Within DFT-PBEsol, an atomically thin sheet of SbAsSeTe2 (on the lattice of SbScSeTe2) is found to have a calculated smallest direct gap of 0.867 eV. Within DFT-PBEsol, tetragonal HfZrO4 in P-4m2, no. 115 (+1% biaxial strain in the (110) plane, other dimensions held) is found to have a calculated smallest direct gap of 4.316 eV. Within HSE06@PBE, monoclinic GeSn2N4 in P2_1/m, no. 11 (-1% uniaxial strain along [001]) is found to have a calculated smallest direct gap of 1.846 eV. tetragonal K2TaSbO6 in P4/mmm, no. 123 (at 4 GPa) was studied in HSE06@PBE, where its calculated smallest direct gap equals 3.301 eV. monoclinic SnGe3SSe3 in Pm, no. 6 was studied in PBE0@PBE, where its calculated smallest direct gap equals 1.734 eV. monoclinic Zn2SnGeN4 in Pc, no. 7 (+1.5% uniaxial strain along [001], other dimensions held) was studied in HSE06@PBE, where its calculated smallest direct gap equals 1.832 eV. Within HSE06@PBE, monoclinic SiGe5N8 in Pm, no. 6 (+1.5% biaxial strain in the (010) plane, other dimensions held) is found to have a calculated smallest direct gap of 3.608 eV. In experiments on MgZnO2 (alloy, P63mc), the band gap is 4.5 eV (film). Within DFT (LDA), trigonal MgZnO2 in P3m1, no. 156 is found to have a calculated smallest direct gap of 1.607 eV. Within DFT-PBE, tetragonal Li4PbSe2I2 in P4/mmm, no. 123 (+3.6% uniaxial strain along [100], other dimensions held) is found to have a calculated smallest direct gap of 0.774 eV. tetragonal Ba2ZrTiO6 in P4/mmm, no. 123 (+1.6% uniaxial strain along [001]) was studied in DFT-PBE, where its calculated smallest direct gap equals 2.025 eV. Experimentally, MgSe (zinc blende, F-43m) has a band gap of 4.05 eV (300 K). Within WC, hexagonal MgSe in P6_3mc, no. 186 is found to have a calculated smallest direct gap of 2.389 eV. Within HSE06@PBE, In4Ga4SSe7 in P3m1 (at 2 GPa) is found to have a calculated smallest direct gap of 1.153 eV. Within DFT-PBE, trigonal YAl2N3 in P-3m1, no. 164 (on the lattice of YSc2N3) is found to have a calculated smallest direct gap of 1.717 eV. Within DFT-PBE, orthorhombic InAl5Sb6 in C222, no. 21 (+2.4% uniaxial strain along [100]) is found to have a calculated smallest direct gap of 1.097 eV. monoclinic Al2PAs in Cm, no. 8 was studied in vdW-DF, where its calculated smallest direct gap equals 2.018 eV. Experimentally, As2S3 (phase not stated) has a smallest direct gap of 2.9 eV (single crystal, 10 K, strong direct-transition edge, optical absorption). monoclinic As2S3 in C2/m, no. 12 was studied in RPBE+D3, where its calculated smallest direct gap equals 1.095 eV. Within WC, rhombohedral MgCd2Zn2O5 in R3m, no. 160 is found to have a calculated smallest direct gap of 0.182 eV. Experimentally, unstrained AgAlSe2 (chalcopyrite, I-42d) has a band gap of 2.55 eV. Within PBE0@PBE, chalcopyrite AgAlSe2 in I-42d, no. 122 (-1.5% biaxial strain in the (100) plane) is found to have a calculated smallest direct gap of 2.816 eV. SnGe2O6 in C2 (-1.2% biaxial strain in the (001) plane) was studied in HSE06@PBE, where its calculated smallest direct gap equals 4.528 eV. Within PBE+D3(BJ), tetragonal KGaSe2 in I-42d, no. 122 (+1.6% biaxial strain in the (001) plane) is found to have a calculated smallest direct gap of 1.674 eV. rhombohedral InAlSb2 in R3m, no. 160 (at 8 GPa) was studied in PBE0@PBE, where its calculated smallest direct gap equals 2.327 eV. In the lab, unstrained RuSi (P213) shows a band gap of 0.26 eV (electrical transport). Within DFT-HSE06, FeSi-type RuSi in P2_13, no. 198 (+2% biaxial strain in the (001) plane) (remark: doubtful: the step to a band edge, which was taken from another method's bands, may not hold here) is found to have a calculated smallest direct gap of 0.605 eV. half-Heusler TiNiSn (+1.5% biaxial strain in the (001) plane) was studied in DFT-PBE, where its calculated smallest direct gap equals 1.057 eV. Within DFT-HSE06, orthorhombic WMo2Si6 in C222, no. 21 is found to have a calculated smallest direct gap of 1.059 eV.